DFT results

According to r²SCAN+rVV10, Ga₂S₃ (space group C2/c) has a cell volume per atom of 21.9 A^3/atom. As measured, Ga2S3 (Cc) has a volume of 21.34 Å³/atom (294 K, diffraction).
According to DFT (r2SCAN), SrPb₃Bi₄ (space group Pm3̄m) has a magnetization M of 0.00 Bohr magnetons per atom.
At the r²SCAN+rVV10 level, PbBiAs (space group P3̄m1) shows a cell volume per atom of 30.1 A^3/atom.
At the r²SCAN, of the electrons alone, at long wavelengths level, Tl2Se3 (space group C2/c) shows a Δn of 0.788 and a refractive index of 3.714.
According to DFT-PBEsol, NiSiSe (space group Pca2₁) has a D_calc of 6.14 g/cc and a total density of states (TDOS) at EF of 0.02 per eV per atom.
According to r²SCAN+rVV10, for one domain at 0 K, CuGaI₄ (space group I4̄) has an absolute c-axis piezoelectric strain coefficient d33 of 0.0 pC/N.
According to r²SCAN+rVV10, ordered Na₀.₅Li₀.₅N₃ (space group P1̄) has a cell volume per atom of 11.9 A^3/atom.
At the DFT (r2SCAN) level, CuIn5Se8 (space group F-43m) shows a magnetization M of 0.00 Bohr magnetons per atom.
At the DFT-PBEsol level, KHCO₃ (space group P1) shows a max. longitudinal piezoelectric e coefficient of 0.88 C/m2, a max. longitudinal piezoelectric d coefficient of 33.0 pC/N, a highest longitudinal piezoelectric g coefficient of 441.3 mV m/N, a maximum shear-mode piezoelectric charge constant among all cuts of 65.0 pC/N, a dh of 8.8 pC/N and a max. k_t² of 21.7 %.
According to phonons alone in r²SCAN, at 300 K, BaPtZn₂ (space group Cmcm) has a mean free path of conduction electrons at room temperature with the r2SCAN meta-GGA of 6.4 nm.
According to r²SCAN+rVV10, K₄S₃Cl₂ (space group Cmc2₁) has a cell volume per atom of 28.4 A^3/atom.
At the derived from VASP (r²SCAN) and from harmonic phonons (PBEsol) level, SmCo₂C₂ (space group I4/mmm) shows a volumetric heat capacity at 298 K (PBEsol, harmonic approximation) of 2.83 MJ/(m³·K).
At the phonons alone in PBEsol, at 300 K level, LuCuGe (space group P6₃mc) shows an electron λ_mfp(300 K) of 22.9 nm.
According to hybrid DFT (HSE06), Ag₃IrTa₂S₆ (space group R3̄m) has a calculated band gap Eg of 0.35 eV.
According to hybrid DFT (HSE06), Cu3TaPdTe4 (space group P-42m) has a calculated direct gap Eg^dir of 1.53 eV.
According to r²SCAN+rVV10, Li₅BaAu (space group P4/mmm) has a magnetization M of 0.00 Bohr magnetons per atom.
According to DFT (r2SCAN), BaGa₇ (space group P4/mmm) has a cell volume per atom of 21.1 A^3/atom.
According to r²SCAN+rVV10, CuZnTlP₄ (space group F222) has a calculated band gap Eg of 0.00 eV.
According to DFT-PBE, ZrCoAl (space group Cmcm) has a cell volume per atom of 15.4 A^3/atom.
At the DFT-PBEsol level, LaTh₂BiSb₂ (space group P3̄m1) shows an electron-phonon-coupling-weighted log-average phonon energy of 10.0 meV and a λ⟨ω²⟩ of 36 meV².
At the DFT-PBEsol level, La₅Ge₃C (space group P6₃/mcm) shows a D_calc of 6.53 g/cc and a total density of states (TDOS) at EF of 0.98 per eV per atom.
According to a learned potential, on a structure that the potential relaxed and DFT didn't, Mg3Ga2Al4 (space group P-62m) has a volume after relaxation with a machine-learning interatomic potential instead of DFT of 18.79 A^3/atom, a ΔEf with both energy and relaxation from an ML potential instead of DFT of -0.059 eV/atom and a ΔE_MLIP vs. competing phases (MLIP-relaxed, not DFT-relaxed) of 18 meV per atom.
At the hybrid DFT (HSE06) level, NaSrP (space group P6̄2m) shows a calculated band gap Eg of 2.04 eV.
According to r²SCAN+rVV10, TlSe-type TlInS₂ (space group I4/mcm) has an electron effective mass for density of states calculations of 0.42 mₑ, a smallest principal value of the conduction-band effective mass tensor of 0.27 mₑ, a largest principal value of the conduction-band effective mass tensor of 0.55 mₑ, an energy of the next band above the CBM at the same k-point, relative to the CBM of 2.10 eV, a DOS effective mass md* for holes of 0.69 mₑ and a mh* along the lightest direction of 0.43 mₑ.
At the DFT (r2SCAN) level, Li₂Ag₅In (space group P4/mmm) shows a cell volume per atom of 17.1 A^3/atom.
At the DFT-PBE level, InIrSe (space group Pmn2₁) shows a D_calc of 10.48 g/cc, a signed distance to the hull of all other phases (positive above) of 132 meV per atom and a cohesive energy per atom of 4.31 eV/atom.
According to DFT (r2SCAN), Ca₃Sb₂ (space group P3̄m1) has a cell volume per atom of 34.0 A^3/atom.
At the r²SCAN+rVV10 level, Y₃Al₄SbSe₁₂ (space group Pm) shows a D_calc of 4.33 g/cc, a signed distance to the hull of all other phases (positive above) of 33 meV per atom and a cohesive energy per atom of 4.48 eV/atom.
According to DFT (r2SCAN), CaPd₂As₂ (space group I4/mmm) has a r2SCAN resistivity of a square wire of width 8 nm at room temperature of 26.7 μΩ·cm.
At the r²SCAN+rVV10 level, Na2GeSe3 (space group P21/c) shows a calculated direct gap Eg^dir of 2.16 eV. Experiment gives it a band gap of 2.6 eV (absorption edge in optical transmission).
According to DFT-PBE, BaAl₂TeSe₆ (space group P1) has an E_f of -0.82 eV/atom.
At the at 0 K, r²SCAN level, RbAu(IO₃)₄ (space group C2) shows a max. clamped EO coefficient rij of 9.05 pm/V, a largest product of refractive index cubed and clamped Pockels coefficient of 67.7 pm/V and a clamped (n³r/ε)_max with ε along the field of 8.11 pm/V.